Computed values

GeSi5N8 (Pm) by SevenNet-l3i5 (machine-learned potential) => formation energy -0.95 eV/atom
zeta′-SnAu5 by r2SCAN+D3(BJ) (remark: doubtful: it includes the strain energy of another functional's geometry) => formation energy -0.02 eV/atom [measured: formation enthalpy -34.8 kJ/mol (ζ′, hcp)]
PtPdAsI (P3m1) by PBEsol => formation energy -0.12 eV/atom
ZrHf3Si4 (Pc) by MACE-MPA-0 (machine-learned potential) => formation energy -0.86 eV/atom
LiIn4F5 (R-3m) by WC => formation energy -1.81 eV/atom
GaAl2As2Sb (P3m1) by PBEsol => formation energy -0.26 eV/atom
RhRuBr6 (P-31m) by PBE+D3(BJ) => formation energy -0.53 eV/atom
hexagonal AlYO3 (P63/mmc) by r2SCAN (remark: doubtful: it includes the strain energy of another functional's geometry) => formation energy -3.59 eV/atom [measured: AlYO3 (perovskite, Pnma): formation enthalpy -1813.4 kJ/mol (298 K)]
CoNaSi2O6 (C2/c) by PBE+U => formation energy -2.58 eV/atom
InBN2 (Pmmn) by rev-vdW-DF2 => formation energy -0.08 eV/atom
Mo3WTe8 (Imm2) by rVV10 => formation energy -0.13 eV/atom
rock-salt ZnTe (Fm-3m) by PET-MAD-S 1.6 (machine-learned potential) => formation energy -0.26 eV/atom [measured: ZnTe (F-43m): formation enthalpy -117.6 kJ/mol]
Hg2STe (Cm) by r2SCAN (remark: doubtful) => formation energy -0.16 eV/atom
Cu3CdS4 (P3m1) by PET-OMat-S (machine-learned potential) => formation energy -0.24 eV/atom
RuTiCN (R3m) by PBE => formation energy -0.41 eV/atom
In2Fe3 (R-3m) by PBEsol (remark: doubtful: it includes the strain energy of another functional's geometry) => formation energy 0.11 eV/atom
RbI, freestanding sheet by PBE (remark: doubtful: it includes the strain energy of another functional's geometry) => formation energy -1.55 eV/atom
Nb3Ta2C5 (C2/m) by LDA (remark: doubtful: it includes the strain energy of another functional's geometry) => formation energy -0.67 eV/atom
HgZn2SeTe2 (P3m1) by PBE (remark: doubtful: it includes the strain energy of another functional's geometry) => formation energy -0.37 eV/atom
Co4SiGe (P-6m2) by PBE => formation energy -0.22 eV/atom
CuTi (P-6m2) by LDA => formation energy 0.08 eV/atom [measured: CuTi (P4/nmm): formation enthalpy -19.2 kJ/mol (powder, high-temperature calorimetry)]
NbW2Mo (C2/m), C2/m order with 44% unlike pairs by SCAN (remark: doubtful: it includes the strain energy of another functional's geometry) => formation energy -0.04 eV/atom
NiCdPCl (I-4m2) by MACE-MPA-0 (machine-learned potential) => formation energy -0.09 eV/atom
NbTaLi2O6 (C2/m) by PBE (remark: doubtful: it includes the strain energy of another functional's geometry) => formation energy -2.63 eV/atom